Compound  Space group  Case  Method  Volume [Å³ per atom]  experiment
Cd$_{5}$PbSe$_{6}$  P$\bar{3}$m1  -  DFT (LDA)  22.7  -
RuCo2MnNi4  P-4m2  -  PET-OMat-S (machine-learned potential)  11.5  -
Cr$_{2}$O$_{3}$  R$\bar{3}$c  -  rigid-ion Morse (force field)  9.8  volume 9.64 Å³/atom (diffraction)
InGaAlP$_{3}$  P3m1  (0001)-plane biaxial strain: +2%  PET-OMat-S (machine-learned potential)  23.3  -